{"formula": "orthorhombic CaAuLi", "sg": "Imm2", "case": "external pressure of 3 GPa", "xc": "PET-OMat-S (machine-learned potential)", "remark": "without LO-TO splitting", "maximum zone-center phonon frequency (no LO-TO splitting) [cm-1]": 390}
{"formula": "tetragonal Y4Ti4Si3Ge", "sg": "I4mm", "xc": "PET-OMat-S (machine-learned potential)", "remark": "without LO-TO splitting", "maximum zone-center phonon frequency (no LO-TO splitting) [cm-1]": 295}
{"formula": "tetragonal Sc3RuAg2", "sg": "P4/mmm", "xc": "HSEsol", "remark": "without LO-TO splitting", "maximum zone-center phonon frequency (no LO-TO splitting) [cm-1]": 317}
{"formula": "orthorhombic In2AlBAs4", "sg": "Amm2", "case": "external pressure of 4 GPa", "xc": "PET-OMAD-S (machine-learned potential)", "remark": "without LO-TO splitting", "maximum zone-center phonon frequency (no LO-TO splitting) [cm-1]": 566}
{"formula": "tetragonal CoNiSn4", "sg": "P4/mmm", "xc": "DFT-HSE06", "remark": "without LO-TO splitting", "maximum zone-center phonon frequency (no LO-TO splitting) [cm-1]": 207}
{"formula": "TiGe2C3", "sg": "P63mc", "xc": "PET-MAD-S 1.6+D3(BJ) (machine-learned potential)", "remark": "without LO-TO splitting", "maximum zone-center phonon frequency (no LO-TO splitting) [cm-1]": 743}
{"formula": "monoclinic Ga4TeSe2S", "sg": "Pm", "xc": "r2SCAN+D3(BJ)", "remark": "without LO-TO splitting", "maximum zone-center phonon frequency (no LO-TO splitting) [cm-1]": 332}
{"formula": "RaCu2Cl6", "sg": "Immm", "xc": "DFT-HSE06", "remark": "doubtful: it relaxed to a cell whose proportions differ from the given one's by over 8%; without LO-TO splitting", "maximum zone-center phonon frequency (no LO-TO splitting) [cm-1]": 365}
{"formula": "tetragonal Ti2NbSi2", "sg": "P4/mbm", "case": "ε_[110] = +1.5%, uniaxial", "xc": "DFT-r2SCAN", "remark": "without LO-TO splitting", "maximum zone-center phonon frequency (no LO-TO splitting) [cm-1]": 467}
{"formula": "monoclinic Ca5B3O9F", "sg": "Cm", "case": "ε_[010] = +1.5%, uniaxial", "xc": "DFT-r2SCAN", "remark": "without LO-TO splitting", "maximum zone-center phonon frequency (no LO-TO splitting) [cm-1]": 1338}
{"formula": "hexagonal KAuBr2", "sg": "P63/mmc", "xc": "HISS+SOC", "remark": "without LO-TO splitting", "maximum zone-center phonon frequency (no LO-TO splitting) [cm-1]": 259}
{"formula": "post-perovskite MgGeO3", "case": "+1% (010) biaxial strain", "xc": "DFT-PBEsol", "remark": "without LO-TO splitting", "maximum zone-center phonon frequency (no LO-TO splitting) [cm-1]": 706, "lab value": "unstrained MgGeO3 (R-3): highest zone-centre phonon 719 cm⁻¹ (powder, 293 K, Raman spectroscopy)"}
{"formula": "LiSrP", "sg": "P-6m2", "case": "+2.4% biaxial strain in the (11-20) plane", "xc": "DFT-PBEsol", "remark": "without LO-TO splitting", "maximum zone-center phonon frequency (no LO-TO splitting) [cm-1]": 427}
{"formula": "tetragonal Ti2ZrNi4Sb4", "sg": "I-42m", "xc": "DFT-PBEsol", "remark": "without LO-TO splitting", "maximum zone-center phonon frequency (no LO-TO splitting) [cm-1]": 278}
{"formula": "cubic NaMoTl2F6", "sg": "Fm-3m", "xc": "DFT-HSE06", "remark": "without LO-TO splitting", "maximum zone-center phonon frequency (no LO-TO splitting) [cm-1]": 526}
{"formula": "monoclinic Ba2Ca2SiGeTe8", "sg": "Pm", "xc": "DFT-HSE06", "remark": "without LO-TO splitting", "maximum zone-center phonon frequency (no LO-TO splitting) [cm-1]": 382}